{"formula": "MnN₂S₂", "sg": "P3̄m1", "xc": "rev-vdW-DF2", "formation energy [eV per atom]": -0.41}
{"formula": "CBr₃F₃Ge", "sg": "C2/m", "case": "under 3 GPa", "xc": "HSE06+D3", "lattice constant a [Å]": 11.74, "lattice constant b [Å]": 8.806, "lattice constant c [Å]": 6.356, "density [g/cm³]": 3.856, "mean distance to the nearest neighbour [Å]": 1.763, "shortest distance from C to its first shell of neighbours [Å]": 1.337}
{"formula": "titania(B)", "case": "+1% axial strain in the [100] direction", "xc": "GFN1-xTB (tight binding)", "energy relative to the unstrained cell [meV/atom]": 0.559, "uniaxial stress, positive in tension [GPa]": 1.673}
{"formula": "MgLaPt₂Al₂", "sg": "P3̄m1", "xc": "hybrid DFT (HSE06)", "calculated band gap [eV]": 0.00}
{"formula": "Ag₇AuCd₂Sb", "sg": "Cm", "xc": "WC", "calculated band gap [eV]": 0.00}
{"formula": "VMo5Sn2", "sg": "P-4m2", "xc": "DFT (r2SCAN)", "density of states within about 0.2 eV of the Fermi level [states/eV per atom]": 0.562}
{"formula": "NiAuIn", "sg": "Imma", "xc": "DFT (LDA)", "density of states within about 0.2 eV of the Fermi level [states/eV per atom]": 0.459}
{"formula": "Co₄InNi", "sg": "P6̄m2", "xc": "DFT (LDA)", "remark": "without LO-TO splitting", "highest zone-center phonon [cm⁻¹]": 324}
{"formula": "KAu₂P", "sg": "I4̄2d", "case": "under biaxial strain of +0.75% in the (001) plane", "xc": "hybrid DFT (HSE06)", "remark": "doubtful", "volume [Å³ per atom]": 32.0}
{"formula": "RbTlP", "sg": "C2/m", "xc": "DFT (PBEsol)", "remark": "without LO-TO splitting", "highest zone-center phonon [cm⁻¹]": 235}
{"formula": "BaSr2Bi2O6", "sg": "I4/mmm", "xc": "DFT (PBEsol)", "electron effective mass [electron masses]": 0.58}
{"formula": "ordered Sr₀.₅Ca₀.₅RuO₃", "sg": "P4/mmm", "case": "fixed SrCaSn₂O₆ cell", "xc": "hybrid DFT (HSE06)", "calculated band gap [eV]": 0.00}
{"formula": "Sn₈GePb₇", "sg": "P4̄", "xc": "DFT (PBEsol)", "volume [Å³ per atom]": 36.8}
{"formula": "BN", "sg": "P-6m2", "xc": "DFT (LDA)", "remark": "doubtful: the k-points may have missed a band edge, or a crossing of bands", "electron effective mass [electron masses]": 0.85}
{"formula": "Ge", "sg": "P43212", "case": "+0.5% biaxial strain in the (001) plane", "xc": "DFT (r2SCAN)", "electron effective mass [electron masses]": 0.10, "expt.": "unstrained Ge (Fd-3m): electron mass = 0.12 mₑ (a conductivity mass)"}
{"formula": "Ba₄Zn₆TlCdSn₈", "sg": "I4̄2m", "xc": "hybrid DFT (HSE06)", "density of states within about 0.4 eV of the Fermi level [states/eV per atom]": 0.244}